Simulation summary

compound; space group; system; functional; remark; highest Γ-point phonon frequency [cm⁻¹]; measured
rutile SnO2; P42/mnm; +1.5% biaxial strain in the (100) plane, other dimensions held; HSE06; without LO-TO splitting; 741; unstrained SnO2 (rutile, P42/mnm): highest zone-centre phonon 779.2 cm⁻¹ (powder, Raman)